Formula & Symmetry & System & Theory & Remark & Result & experiment \\
\hline
Mo2Se3Te & Pmn21 & - & DFT-LDA & - & calculated largest spacing between adjacent energy levels near the Fermi level 0.703 eV; calculated ε(lowest unoccupied) − ε(highest occupied) 0.703 eV & Mo2Se3Te (alloy, P63/mmc): optical gap 1.42 eV (1 layer, photoluminescence peak) \\
nitratine (sodium nitrate) & - & germanium substituting for nitrogen, substituted fraction x = 1/6 & DFT (r2SCAN) & - & calculated largest spacing between adjacent energy levels near the Fermi level 3.466 eV; calculated ε(lowest unoccupied) − ε(highest occupied) 0.129 eV & - \\
As$_5$Ga$_7$PSb & Cm & - & hybrid DFT (HSE06) & - & calculated largest spacing between adjacent energy levels near the Fermi level 0.535 eV; calculated ε(lowest unoccupied) − ε(highest occupied) 0.535 eV & - \\
Sc2TaNbO8 & P2 & neutral Sc vacancy (site 2 of 2), 24-atom cell & optB88-vdW & - & calculated largest spacing between adjacent energy levels near the Fermi level 3.344 eV; calculated ε(lowest unoccupied) − ε(highest occupied) 0.000 eV & - \\
ilmenite cobalt titanate & - & hafnium substituting for titanium, substituted fraction x = 1/8 & hybrid DFT (HSE06) & doubtful & calculated largest spacing between adjacent energy levels near the Fermi level 3.400 eV & undoped CoTiO3 (R-3): band gap 2.25 eV \\
Br$_4$F$_2$Mg$_3$ & I4/mmm & sulfur substituting for bromine, substituted fraction x = 1/16 & DFT (r2SCAN) & - & calculated largest spacing between adjacent energy levels near the Fermi level 2.377 eV; calculated ε(lowest unoccupied) − ε(highest occupied) 1.537 eV & - \\
LiNaNb$_2$O$_6$ & R3 & neutral missing oxygen atom (4-fold site), calculated in a cell of 40 atoms & DFT (r2SCAN) & - & calculated largest spacing between adjacent energy levels near the Fermi level 3.091 eV; calculated ε(lowest unoccupied) − ε(highest occupied) 0.338 eV & - \\
ordered Mg$_{0.25}$Zn$_{0.75}$O & P3m1 & selenium substituting for oxygen (site 4 of 4), substituted fraction x = 1/16 & DFT (PBEsol) & - & calculated largest spacing between adjacent energy levels near the Fermi level 0.335 eV; calculated ε(lowest unoccupied) − ε(highest occupied) 0.335 eV & Mg0.25Zn0.75O (alloy, P63mc): band gap 3.83 eV (film, optical absorption) \\